DFT results

Q: What does DFT-HSE06 give for 1T-PdSe2 (under an applied pressure of 10 GPa)?
A: The calculated band gap is 0.00 eV.
Measurements on PdSe2 (Pbca) at ambient pressure find a band gap of 0.4 eV (thermal gap).

Task: estimate the BEEF-vdW result for RbMgSbI6 (P312) (under an applied pressure of 8 GPa).
Answer: calculated band gap 2.22 eV

Q: What does GW (G0W0@HSE06) give for ordered In0.6Ga0.2Al0.2N (R3m) (+3% (10-10) biaxial strain)?
A: The calculated band gap is 0.86 eV.

Task: estimate the AM05+U result for Ti4S3O3 (C2).
Answer: calculated band gap 0.00 eV

Task: estimate the evGW0@r2SCAN result for KN3 (R-3m).
Answer: calculated band gap 7.41 eV

Task: estimate the CAM-B3LYP result for ordered Cs0.5K0.5SbS0.5Se1.5 (P1).
Answer: calculated band gap 4.81 eV

Task: estimate the DFT-HSE06 result for SrHfO3 (Cmcm) (-1% (001) biaxial strain).
Answer: calculated band gap 5.54 eV
In experiments on unstrained SrHfO3 (cubic perovskite, Pm-3m), the band gap is 6.1 eV.

Task: estimate the revPBE0 result for Ti2Sn3S7Se3 (P3m1).
Answer: calculated band gap 1.56 eV

Task: estimate the DFT-HSE06 result for SrRhGe2Si (I4mm).
Answer: calculated band gap 0.00 eV

Task: estimate the DFT-HSE06 result for SbSO (I4/mmm) (remark: doubtful).
Answer: calculated band gap 0.37 eV

Task: estimate the DFT-HSE06 result for Pb4GeTe5 (I4/mmm) (on the lattice of Pb4SnTe5).
Answer: calculated band gap 1.22 eV

Q: What does DFT-HSE06 give for Ti2CuGe (P4/mmm) (-0.5% (001) biaxial strain)?
A: The calculated band gap is 0.00 eV.

Q: What does DFT-HSE06 give for SrCu3O4 (Cmmm) (-1.5% strain along [010], no Poisson relaxation) (remark: doubtful)?
A: The calculated band gap is 2.67 eV.

Q: What does DFT-HSE06 give for YPtGe3 (I4mm)?
A: The calculated band gap is 0.00 eV.

Q: What does DFT-HSE06 give for MgS (P3m1)?
A: The calculated band gap is 4.53 eV.

Task: estimate the r2SCAN+D3(BJ)+SOC result for Mo2C (Pnnm) (lattice fixed to that of Nb2C).
Answer: calculated band gap 0.00 eV
Measurements on unstrained Mo2C (phase not stated) find a band gap of 0 eV (a metal, no gap).

Task: estimate the DFT-PBEsol result for L10 MgIn.
Answer: calculated band gap 0.00 eV

Q: What does M05 give for CsSrTlI6 (P312)?
A: The calculated band gap is 2.90 eV.

Task: estimate the rVV10 result for ordered Ga0.75Al0.25Sb0.75As0.25 (Pm).
Answer: calculated band gap 0.00 eV

Q: What does DFT-HSE06 give for Ga2Se3 (I41md) (+2.4% biaxial strain parallel to (001), zero out-of-plane strain)?
A: The calculated band gap is 2.65 eV.
Experiment gives unstrained Ga2Se3 (phase not stated) a band gap of 1.9 eV.

Task: estimate the WC result for RbK2LaBr6 (R3) (-1% (0001) biaxial strain).
Answer: calculated band gap 4.18 eV

Task: estimate the SCAN result for NaLuO2 (P63/mmc) (under an applied pressure of 6 GPa).
Answer: calculated band gap 4.40 eV

Task: estimate the DFT-r2SCAN result for NiCu3 (P4/mmm).
Answer: calculated band gap 0.00 eV
In experiments on Cu0.75Ni0.25 (alloy, Fm-3m), the band gap is 0 eV (metallic, no gap).

Task: estimate the r2SCAN+D3(BJ)+SOC result for TiSnS2Se2 (P-3m1) (under an applied pressure of 6 GPa).
Answer: calculated band gap 0.00 eV

Q: What does DFT-HSE06 give for ordered Ba1.5Sr0.5N2I (P1)?
A: The calculated band gap is 0.00 eV.

Q: What does HSE06+D3(BJ) give for ZrSe3 (P21/m) (-3% biaxial strain in the (001) plane)?
A: The calculated band gap is 0.00 eV.
Experiment gives ZrSe3 (P21/m) an optical gap of 1.1 eV (for indirect transitions, at room temperature, from a Tauc plot of absorption, on a single crystal).

Task: estimate the DFT-HSE06 result for GaB2N2P (I-4m2).
Answer: calculated band gap 1.93 eV

Q: What does DFT-HSE06 give for SrAgSCl (P4/nmm) (uniaxial [001] strain of -2.4%)?
A: The calculated band gap is 2.10 eV.

Q: What does rev-vdW-DF2 give for WMoS4 (P-6m2) (+1.5% biaxial strain in the (0001) plane)?
A: The calculated band gap is 0.68 eV.
Measurements on unstrained WMoS4 (alloy, P63/mmc) find a band gap of 1.4 eV (photoluminescence at ambient conditions).

Task: estimate the vdW-DF-cx result for Al4GaN5 (Immm) (-2.4% biaxial strain in the (001) plane).
Answer: calculated band gap 3.24 eV

Q: What does DFT-HSE06 give for Zn5SnSi (P4/mmm) (lattice fixed to that of Pd5SnSi)?
A: The calculated band gap is 0.00 eV.

Q: What does DD-r2SCANH+SOC give for Cs3Ag2Cl2Br3 (I4/mmm)?
A: The calculated band gap is 5.40 eV.